At the DFT-r2SCAN level, orthorhombic La<sub>2</sub>O<sub>5</sub>Ti (+0.8% [100] uniaxial strain) shows a unit cell dimension a of 11.12 Å, a unit-cell edge length b of 3.920 Å, a length of lattice vector c of 11.39 Å, a crystallographic density D<sub>x</sub> of 5.428 g/cm3, a nearest-neighbor distance averaged over all atoms of 2.075 Å and a shortest bond length from Ti to its first coordination sphere of 1.788 Å. Experimentally, La2O5Ti (Pnma) has a = 10.97, b = 3.93, c = 11.37 Å (diffraction, on the paper's own axes). Experimentally, unstrained La2O5Ti (Pnma) has a density of 5500 kg/m³.

At the GFN1-xTB (tight binding) level, W4S7Se [Pm] (+0.5% uniaxial strain along [010]) shows a hole effective mass m<sub>h</sub>* harmonically averaged over directions of 0.668 m₀, a total energy per atom referenced to zero strain of 0.257 meV atom⁻¹ and a tension-positive uniaxial stress of 0.946 GPa.

According to DFT-r2SCAN, a nanosheet of AsCrSe<sub>4</sub> has a DOS within ~0.2 eV of E<sub>F</sub> of 0.274 states/eV per atom, a spin polarization around the Fermi energy of 2.19 % and a maximum site-projected spin moment of 2.562 μB.

According to DFT-PBE, a nanosheet of CaH<sub>4</sub>O<sub>4</sub>Zn (biaxial in-plane strain ε = -0.5%) has a total energy per atom referenced to zero strain of 0.398 meV atom⁻¹ and an average in-plane stress (tensile positive) of -0.349 N/m.

According to rev-vdW-DF2, trigonal S<sub>7</sub>SeSn<sub>3</sub>V [P3m1, No. 156] (-1% equibiaxial strain in (0001)) has a unit cell dimension a of 3.586 Å, a length of lattice vector c of 23.62 Å, a crystallographic density D<sub>x</sub> of 4.485 g/cm3, a nearest-neighbor distance averaged over all atoms of 2.544 Å, a shortest bond length from Sn to its first coordination sphere of 2.567 Å and a longest Sn bond length in the first coordination shell of 2.675 Å.

According to MACE-MPA-0 (machine-learned potential), Na2Li2OS [R-3m] has a single-crystal elastic constant C11 of 23.49 GPa, a single-crystal elastic constant C12 of 42.46 GPa, a single-crystal elastic constant C13 of 28.27 GPa, a single-crystal elastic constant C33 of 71.05 GPa and a single-crystal elastic constant C44 of 26.16 GPa.

At the DFT-PBEsol level, Ni2ZrGeN4 [Cm] shows a DOS within ~0.2 eV of E<sub>F</sub> of 0.375 states/eV per atom.

At the DFT-PBEsol level, tetragonal As<sub>2</sub>CoMnNa<sub>2</sub> [P-4m2, No. 115] (remark: doubtful) shows a theoretical band gap E<sub>g</sub> of 0.00 eV.

At the DFT-PBEsol level, trigonal C<sub>2</sub>MoSi [P3m1, No. 156] (P = 4 GPa) shows a DOS within ~0.2 eV of E<sub>F</sub> of 0.416 states/eV per atom.

According to DFT-PBEsol, monoclinic Co<sub>2</sub>CrCuO<sub>4</sub> [C2/m, No. 12] (+0.5% equibiaxial strain in (001)) has a magnetic moment of 0.53 μB per atom.

At the MS2 level, a sheet of Ti2Sn2S7Se (remark: doubtful) shows a WF of 6.26 eV.

At the DFT-PBE level, hexagonal C<sub>2</sub>SiTi [P6<sub>3</sub>mc, No. 186] (+1.5% equibiaxial strain in (0001)) shows a unit cell dimension a of 3.285 Å, a length of lattice vector c of 10.27 Å, a crystallographic density D<sub>x</sub> of 3.461 g/cm3, a nearest-neighbor distance averaged over all atoms of 1.931 Å, a shortest bond length from Ti to its first coordination sphere of 1.992 Å and a longest Ti bond length in the first coordination shell of 2.122 Å.

According to DFT-PBEsol, tetragonal MoO<sub>12</sub>W<sub>3</sub> [P4, No. 75] (-1.5% equibiaxial strain in (001)) has a strain along the (001) plane normal of 0.521 %.

At the GW (G₀W₀@PBE) level, GaAlO3 [R32] shows a theoretical minimum direct energy gap of 6.027 eV. In the lab, GaAlO3 (alloy, R-3c) shows a band gap of 6.45 eV (film, XPS energy-loss onset).

According to DFT-HSE06, monoclinic As<sub>2</sub>CsMnTe<sub>7</sub> [C2, No. 5] has a maximum site-projected spin moment of 3.821 μB.

According to mBJ, rhombohedral Cd<sub>2</sub>MgS<sub>5</sub>Zn<sub>2</sub> [R3m, No. 160] (P = 4 GPa) has a hole effective mass m<sub>h</sub>* harmonically averaged over directions of 0.725 m₀.